DFT results

With PET-OMat-S+D3(BJ) (machine-learned potential), we obtain for rock salt zinc oxide in Fm-3m, #225 a mean atomic volume of 10.0 Å3/atom. When ZnO (P63mc) is measured, the volume is 11.80 Å³/atom (diffraction).
Calculations on ordered ZnSe0.5Te0.5 in R3m, #160 (+2% biaxial strain in the (0001) plane) with r2SCAN yield a mean atomic volume of 26.3 Å3/atom.
Calculations on CsSrSb in P4/nmm, #129 with PET-OMat-S+D3(BJ) (machine-learned potential) yield a mean atomic volume of 46.5 Å3/atom.
With WC, we obtain for NaBaLaCl6 in P3, #143 a mean atomic volume of 25.2 Å3/atom.
Calculations on Rb2HfCl4Br2 in I4/mmm, #139 with PET-MAD-S 1.6+D3(BJ) (machine-learned potential) yield a mean atomic volume of 29.9 Å3/atom.
With HSE06, we obtain for Sc3In4Si2 in P-62m, #189 a mean atomic volume of 21.1 Å3/atom.
Calculations on NaAgAl2S2Te2 in C2, #5 with MACE-MPA-0+D3(BJ) (machine-learned potential) yield a mean atomic volume of 25.2 Å3/atom.
Calculations on NbW3CN3 in Pmm2, #25 with LDA yield a mean atomic volume of 10.2 Å3/atom.
With MACE-MPA-0 (machine-learned potential), we obtain for Sc4Ir2Au in R-3m, #166 a mean atomic volume of 19.5 Å3/atom.
Calculations on GdIrSi3 in I4mm, #107 with PET-OMat-S (machine-learned potential) yield a mean atomic volume of 17.4 Å3/atom.
Calculations on lanthanum oxybromide in P4/nmm, #129 (at 0.5 GPa) with optB88-vdW yield a mean atomic volume of 21.5 Å3/atom. Experimentally, LaOBr (P4/nmm) at ambient pressure has a volume of 21.31 Å³/atom (diffraction).
Calculations on Ca2NiSbO6 in Fm-3m, #225 with PET-OMAD-S (machine-learned potential) yield a mean atomic volume of 11.4 Å3/atom.
Calculations on MgNi2Al in P4/mmm, #123 with LDA yield a mean atomic volume of 12.3 Å3/atom.
With PBEsol+D3(BJ), we obtain for ordered Mg0.25Hg0.75S0.5Te0.5 in R3m, #160 (-2% biaxial strain in the (0001) plane) a mean atomic volume of 27.9 Å3/atom.
With MACE-MPA-0 (machine-learned potential), we obtain for TiVGe in I4/mmm (+0.5% uniaxial strain along [100]) a mean atomic volume of 15.2 Å3/atom.
Calculations on TaSi2CGe2 in Imm2, #44 with BEEF-vdW yield a mean atomic volume of 18.1 Å3/atom.
With r2SCAN, we obtain for V2In3 in C2/m, #12 a mean atomic volume of 19.1 Å3/atom.
Calculations on Gd3KNa2S6 in C2/m, #12 with r2SCAN yield a mean atomic volume of 24.5 Å3/atom.
Calculations on LaAt3 in Cmcm, #63 with rVV10 yield a mean atomic volume of 42.8 Å3/atom.
Calculations on NaLaSnO4 in P4/nmm, #129 with r2SCAN yield a mean atomic volume of 14.6 Å3/atom.
Calculations on ordered In0.5Ga0.5Te0.25Se0.25S0.5 in Cm, #8 with PBEsol+D3(BJ) yield a mean atomic volume of 25.6 Å3/atom.
Calculations on ordered InAs0.4P0.6 in R3m, #160 with PET-MAD-S 1.6 (machine-learned potential) yield a mean atomic volume of 26.8 Å3/atom.
With HSE06, we obtain for KBaAs in F-43m, #216 a mean atomic volume of 39.6 Å3/atom.
Calculations on L12 TiPd3 (+1.5% biaxial strain in the (111) plane) with r2SCAN yield a mean atomic volume of 15.0 Å3/atom. In experiments on unstrained TiPd3 (Pm-3m), the volume is 13.94 Å³/atom (diffraction).
Calculations on BiMoN3 in Cmcm, #63 with HSE06 yield a mean atomic volume of 14.5 Å3/atom.
With mBEEF, we obtain for HfTaB4 in Pmmm, #47 a mean atomic volume of 9.3 Å3/atom.
Calculations on Sn2Bi2TeS4 in Cm, #8 with SevenNet-l3i5 (machine-learned potential) yield a mean atomic volume of 29.6 Å3/atom.
Calculations on Pd3Ag in C2/m, #12 with r2SCAN+D3(BJ) yield a mean atomic volume of 15.1 Å3/atom.
Calculations on Mn2CoAl in F-43m (+0.5% uniaxial strain along [001]) with r2SCAN yield a mean atomic volume of 12.9 Å3/atom.
Calculations on TaTiMn4 in F-43m, #216 with PBEsol yield a mean atomic volume of 12.5 Å3/atom.
With r2SCAN, we obtain for In2Ga3AlSb6 in P3m1, #156 a mean atomic volume of 31.0 Å3/atom.
Calculations on Sr2Bi2O7 in Imma (-2.4% uniaxial strain along [001]) with CHGNet 0.3.0 (machine-learned potential) yield a mean atomic volume of 15.6 Å3/atom.